DFT results

1. ZrTiZn10 (C2/m): HISS B<sub>0</sub> 94 GPa
2. barium nickelate (P6₃mc, #186), (0001) biaxial strain, ε = +2%: PET-OMat-S (machine-learned potential) V/N 14.1 Å³/atom; vs observed: unstrained BaNiO3 (P63mc): volume 13.20 Å³/atom (diffraction)
3. Bi4As2S3 (P-3m1): PET-MAD-S 1.6+D3(BJ) (machine-learned potential) enthalpy of formation -0.25 eV per atom
4. monoclinic CaBiO<sub>2</sub>Cl (P2<sub>1</sub>/m): r²SCAN cell parameter a 6.432 Å, length of lattice vector b 4.106 Å, c-axis lattice parameter 7.759 Å, ρ 5.308 g/cm³, average distance from each atom to its closest neighbor 2.296 Å, angle β between the conventional lattice vectors a and c 104.9 degrees; vs observed: a = 7.731, b = 4.123, c = 6.398 Å (X-ray and neutron powder diffraction, on the paper's own axes)
5. tetragonal Ag<sub>2</sub>WS<sub>4</sub> (I-42m), [100] axis strained uniaxially by +3%: DD-RSH-CAM computed E<sub>gap</sub> 2.49 eV
6. Ag8Ga (I4/mmm): GFN1-xTB (tight binding) B<sub>0</sub> 98 GPa
7. tetragonal ordered NaAl<sub>0.5</sub>Ga<sub>0.5</sub>Se<sub>2</sub> (I-42m): SevenNet-l3i5 (machine-learned potential) B<sub>0</sub> 26 GPa
8. LaMgAsO (P4/nmm): LDA electron effective mass m* 0.41 mₑ
9. tetragonal YScSn (P4/nmm): HSEsol V/N 25.7 Å³/atom
10. orthorhombic Ta<sub>4</sub>RhCu (Cmmm): PBEsol density of states N(E) averaged over approximately E<sub>F</sub> ± 0.2 eV 0.967 states/eV per atom
11. monoclinic Ba<sub>2</sub>Ca<sub>2</sub>Ag<sub>3</sub>AuBi<sub>4</sub> (Cm): PET-OMat-S (machine-learned potential) enthalpy of formation -0.62 eV per atom
12. Ga4TeSeS2 (Cm), +1% biaxial strain in the (100) plane: vdW-DF-C09 E<sub>strained</sub> − E<sub>unstrained</sub> 1.617 meV/atom, average in-plane stress (tensile positive) 1.018 GPa
13. tetragonal Hf<sub>5</sub>Pt<sub>3</sub> (P-4m2), [001] axis strained uniaxially by +3%: optPBE-vdW computed E<sub>gap</sub> 0.00 eV
14. SnSe2O6 (P21/c), -2.4% biaxial strain in the (100) plane: SevenNet-l3i5 (machine-learned potential) V/N 15.5 Å³/atom
15. tetragonal CsKS (P4<sub>2</sub>/mmc): GAM computed lowest direct bandgap 1.683 eV
16. CaIrNiSi2 (I-4m2): vdW-DF2 B<sub>0</sub> 100 GPa